Computed values

r2SCAN, from the optical spectrum predicts that tetragonal Ge1 Nb1 Sb1 (space group P4/nmm) has a plasma energy of the free electrons of 2.23 eV. r2SCAN+rVV10 predicts that monoclinic As1 Ra1 S3 (space group C2/m) has a net magnetic moment of 0.0 μB/atom. r2SCAN's bands fitted to HSE06's (with spin-orbit coupling) gives defect chalcopyrite ZnGa2Se4 (temperature: 300, bands: hse06, carriers: holes, doping: 19) a band gap of the bands used, in HSE06 with spin-orbit coupling of 2.38 eV. r2SCAN meta-GGA predicts that orthorhombic B1 F4 Li1 (space group Pna21) has a volume of 11 Å³/atom. In the lab, B1 F4 Li1 (P3121) shows a volume of 12.67 Å³/atom (200 K, diffraction). r2SCAN meta-GGA predicts that half-Heusler MgPtSn has a volume of 21 Å³/atom. HSE06 hybrid DFT predicts that cubic Ce1 Pt1 Sn1 (space group F-43m) has a calculated band gap of 0.7 eV. r2SCAN meta-GGA gives orthorhombic Al2 B2 Ru3 (space group Cmmm) a calculated band gap of 0.0 eV. r2SCAN+rVV10 predicts that orthorhombic Br1 I1 Pb1 (space group Pnma) has a calculated band gap of 3.1 eV. r2SCAN meta-GGA gives Ba2UO2Br2F4 (space group C2/m) a formation energy of -3.4 eV/atom. DFT-LDA predicts that trigonal Li4 P2 S6 (space group P-31m) has a reflectance at 58.4 nm by TDDFT of 9.3 %, a reflectance at 30.4 nm by TDDFT of 0.21 %, a depth of absorption at 58.4 nm by TDDFT of 19.8 nm, a depth of absorption at 30.4 nm by TDDFT of 364.2 nm and a depth of absorption at 30.4 nm over that at 58.4 nm of 18.4. r2SCAN meta-GGA predicts that tetragonal Cu4 Rb1 S2 Te1 (space group P4/mmm) has a volume of 20 Å³/atom. r2SCAN+rVV10 predicts that monoclinic Cs2 Cu1 Rb1 S2 (space group C2/c) has a field gradient Vzz at Cu of -11.34 10²¹ V/m², an asymmetry η of the gradient at Cu of 0.02, a quadrupole resonance frequency of ⁶³Cu of 30.16 MHz and a quadrupole coupling of ⁶³Cu of 60.31 MHz.